Computed values

Q: What does MS2 give for ZnSe (zinc(II) selenide) [R3m]?
A: The electron effective mass is 0.12 electron masses.
In the lab, ZnSe (phase not stated) shows an electron mass of 0.16 m_e (4.2 K, photoluminescence).

Q: What does HSE06 hybrid DFT give for monoclinic silver(I) carbonate (-1% strain applied along the [001] axis)?
A: The volume is 13.6 Å³ per atom.
Experimentally, unstrained Ag2CO3 (P21/m) has a volume of 12.57 Å³/atom (diffraction).

Task: estimate the r2SCAN meta-GGA result for RuPt2NiAl4 [Cmmm] (+2% isotropic strain within the (010) plane).
Answer: density of states within about 0.2 eV of the Fermi level 0.439 states/eV per atom, energy relative to the unstrained cell 4.444 meV/atom and mean in-plane stress, positive in tension 1.731 GPa

Task: estimate the HSE06 hybrid DFT result for Rb2NaBi [P63/mmc] (on the lattice of K2NaBi).
Answer: elastic constant C33 35.86 GPa, elastic constant C44 7.53 GPa, Poisson's ratio (Hill average) 0.278, longitudinal speed of sound in a polycrystal 2.709 km/s, transverse speed of sound in a polycrystal 1.504 km/s and elastic Debye temperature 146.0 K

Q: What does DFT (PBEsol) give for H2V2O5 [C2/m] (+1.2% isotropic strain within the (001) plane)?
A: The magnetic moment is 0.22 μB per atom.

Q: What does HSE06 hybrid DFT give for Mn3Pt5 [P2/m] (-1% isotropic strain within the (001) plane)?
A: The theoretical band gap is 0.00 eV.

Task: estimate the DFT (PBEsol) result for PdCu2Zn2 [R-3m].
Answer: reflectance at 589 nm 73.97 %, refractive index at 589 nm 1.094, extinction coefficient at 589 nm 3.525, refractive index at 193 nm 1.297 and extinction coefficient at 193 nm 1.599

Task: estimate the SG4 result for SiO2 (silicon dioxide) [Imma].
Answer: volume 11.3 Å³ per atom
Experimentally, SiO2 (P3221) has a volume of 12.56 Å³/atom (diffraction).

Task: estimate the r2SCAN meta-GGA result for Nb4Al2CN [P-31m].
Answer: density of states within about 0.4 eV of the Fermi level 0.385 states/eV per atom

Q: What does vdW-DF-C09 give for Au3Ni5 [I-4m2] (ferromagnetic configuration)?
A: The density of states within about 0.4 eV of the Fermi level is 1.505 states/eV per atom, the spin polarisation near the Fermi level is -51.27 % and the largest spin moment on one atom is 0.521 μB.

Q: What does r2SCAN meta-GGA give for Al4GaN4As [I-4m2] (+1.5% strain applied along the [001] axis)?
A: The mean transverse strain is -0.513 %.

Q: What does r2SCAN meta-GGA give for Zr5Ru4In [P4/mmm] (+2.4% strain applied along the [100] axis)?
A: The volume is 18.5 Å³ per atom.